Simulation summary

[r²SCAN] beta-stannous pyrophosphate: calculated band gap = 3.78 eV
[r²SCAN] O4ThTi (I41/amd): calculated band gap = 4.34 eV
[r2SCAN+rVV10] ClNa5O2 (Cmmm): volume = 17.7 Å³/atom
[rev-vdW-DF2] AuCl6Rb2 (Cmmm): energy of formation = -1.15 eV/atom
[HSE] Bi2I2Mg (R-3m): calculated least direct gap = 0.95 eV
[r2SCAN with spin-orbit coupling] AuH2Pb4Rb3 (P-4m2): valley splitting of the valence edge in r2SCAN = 0.000 meV
[DD-r2SCANH with spin-orbit coupling] BaGeLi2O4 (I-42m): excess of the least direct gap over the band gap by DD-r2SCANH = 0.00 eV
[GGA-PBEsol] Zr2CN (R-3m): rise of the phonon-limited resistivity with temperature at 300 K = 0.48 % per K
[r2SCAN+rVV10] GaSb (gallium antimonide) (I-4m2): width of the hyperbolic range of photon energy = 0.00 eV, chroma C* = 1, lightness L* = 90, redness a* = -1, yellowness b* = 0.00, least plasma energy over polarisations = 8.47 eV
[the Wannier-Mott model (on r2SCAN's masses and permittivity)] HgIBr (mercury(II) bromide iodide) (Cmc21): radius of the exciton by the Wannier-Mott model = 8.0 Å, binding energy of the exciton by the Wannier-Mott model = 0.195 eV
[r²SCAN] Li3Cu2S3 (R-3m): least plasma energy over polarisations = 1.06 eV, share of sunlight that a flat surface absorbs = 65 %, ratio of the second-greatest to the greatest of the three principal plasma energies = 1
[GGA-PBE] BInTi2 (P63/mmc): net moment = 0.00 μB/atom
[r2SCAN+rVV10, for the best-conducting or the mean polarisation] Li5Pt2 (P4/mbm), wavelength: 633, thickness: 10: energy of the lowest plasmon for the best-conducting or the mean polarisation = 7.42 eV, photon energy at which transitions between bands give an ε2 of 1 for the best-conducting or the mean polarisation = 0.73 eV
[r2SCAN+rVV10] AsCa3N (P63/mmc): lowest optical vibration = 35 cm⁻¹, highest vibration at Γ, with the longitudinal shift = 647 cm⁻¹, total width of the hyperbolic ranges = 237 cm⁻¹
[isotropic Eliashberg theory in PBEsol] CdGaMg (F-43m): superconducting temperature by isotropic Eliashberg theory = 0.0 K
[r2SCAN+rVV10] Pd5AgP (P4/mmm): density = 10.55 g/cm³, energy above competing phases = 2 meV/atom, cohesive energy = 4.45 eV/atom, states at Fermi level = 0.38 per eV per atom
[r²SCAN] HIrLi2 (Immm): net moment = 0.00 μB/atom
[HSE06+D3] BaSeO3 (barium selenite) (P21/m): energy of formation = -2.04 eV/atom; vs observed: formation enthalpy = -1036.7 kJ/mol (powder, 298 K, solution calorimetry)
[r2SCAN+rVV10] BaCu2Ga (P63/mmc): density = 6.28 g/cm³, energy above competing phases = 12 meV/atom, cohesive energy = 3.62 eV/atom, states at Fermi level = 0.47 per eV per atom
[HSE] ThNF (thorium nitride fluoride) (P4/nmm): calculated least direct gap = 4.09 eV, density = 9.19 g/cm³, energy above competing phases = -129 meV/atom; vs observed: ThNF (R-3m): band gap = 3.0 eV (approximate experimental value)
[r²SCAN] BaPPd (P-6m2): phonon-limited resistivity at 300 K along the best direction in r2SCAN = 20.09 μΩ cm, ratio of the highest to the lowest resistivity by direction in r2SCAN = 28.16, phonon-limited resistivity at 77 K by Ziman's formula in r2SCAN = 5.15 μΩ cm, rise of the phonon-limited resistivity with temperature at 300 K in r2SCAN = 0.36 % per K, Drude lifetime of the electrons at 300 K in r2SCAN = 8.4 fs, plasma energy in r2SCAN = 4.43 eV
[r2SCAN+rVV10] LiRh (Pnma): volume = 13.5 Å³/atom
[r²SCAN] Cu4KS3 (P4/mmm): net moment = 0.00 μB/atom
[GGA-PBEsol] Ca2Pt2Cd (Immm): phonon-limited resistivity at 300 K along the best direction = 8.61 μΩ cm, ratio of the highest to the lowest resistivity by direction = 1.59, phonon-limited resistivity at 77 K by Ziman's formula = 2.11 μΩ cm, rise of the phonon-limited resistivity with temperature at 300 K = 0.35 % per K, Drude lifetime of the electrons at 300 K = 18.3 fs, plasma energy in PBEsol = 5.00 eV
[r2SCAN+rVV10] AlAs2Cs2Li (Ibam): density = 4.37 g/cm³, energy above competing phases = -55 meV/atom, cohesive energy = 2.98 eV/atom
[a calculation of effective masses (r2SCAN on HSE06's structure, without spin-orbit coupling)] HSTl (I4/m): hole mass in the lightest direction = 0.29 mₑ, hole mass in the heaviest direction = 0.71 mₑ, holes' distance to the next band at their edge = 0.64 eV, electrons' least distance to the next band, among the states near their edge = 0.00 eV, holes' least distance to the next band, among the states near their edge = 0.57 eV
[r2SCAN+rVV10] Cs2LiVCl6 (Fm-3m): energy of formation = -2.11 eV/atom
[r²SCAN] InS2Zr (P-3m1): energy of formation = -1.31 eV/atom
[r2SCAN+rVV10] TcO3F (pertechnetyl fluoride) (P-421m): volume = 12.8 Å³/atom; vs observed: TcO3F (P21/c): volume = 13.40 Å³/atom (158 K, diffraction)
[r²SCAN] Al6P8YZn2 (R-3m): net moment = 0.00 μB/atom
[GGA-PBEsol] K2Pb2Se3 (R3): energy of formation = -0.77 eV/atom
[r2SCAN+rVV10] Na3YCl6 (sodium yttrium chloride) (R-3): density = 2.38 g/cm³, energy above competing phases = 15 meV/atom, cohesive energy = 3.92 eV/atom